DFT results

| Formula | Space group | System | Method | Remark | Result | expt. |
|---|---|---|---|---|---|---|
| tetragonal Cs2Br | P42/mnm, no. 136 | - | r2SCAN | - | largest atomic moment 0.03 μB; magnetisation 0.04 T; size of the spin polarisation at Fermi level 35 % | - |
| (C16H17ONTe)(C16H17O2N) | P1 | (01-1) surface | r²SCAN+D4 | - | surface energy 0.1 J/m² | - |
| KPtGa6 | P4/mmm | (102) surface | r2SCAN | - | work function 3.8 eV | - |
| ZrVO | P4/nmm | - | r2SCAN | - | density 6.88 g/cm³; cohesive energy 6.28 eV/atom; states at Fermi level 0.484 per eV per atom | - |
| (100) cubic FeAs3 surface | Im-3, no. 204 | slab: large | RPBE | - | adsorption energy of H by RPBE 0.11 eV; adsorption energy of Cl by RPBE -0.21 eV; adsorption energy of H less that of Cl by RPBE 0.32 eV | - |
| (10-17) rhombohedral Pd6Ca2Si surface | R-3m, no. 166 | - | r2SCAN | - | surface energy 1.4 J/m² | - |
| scheelite-type ReNaO4 | - | - | r2SCAN | - | formation energy -2.0 eV per atom | formation enthalpy = -1057 kJ/mol (evaluated thermochemical data) |
| ScClF2 | Cmmm | - | HSE06+D3 | - | formation energy -3.6 eV per atom | - |
| CeZr2C2N | P4/nmm | - | r2SCAN | the magnetic order is undecided | magnetic moment 0.1 μB per atom | - |
| (103) tetragonal Co2ScB2 surface | I4/mmm, no. 139 | NSP calculation | r2SCAN | - | work function 4.2 eV | - |
| triclinic Mn13Ge2 | P-1, no. 2 | - | r2SCAN | - | bulk modulus 80 GPa | - |
| (110) monoclinic LiAgMg2PdP2O12S surface | C2/c, no. 15 | slab: large | r²SCAN+rVV10 | - | adsorption energy of CO by the try's functional -1.32 eV | - |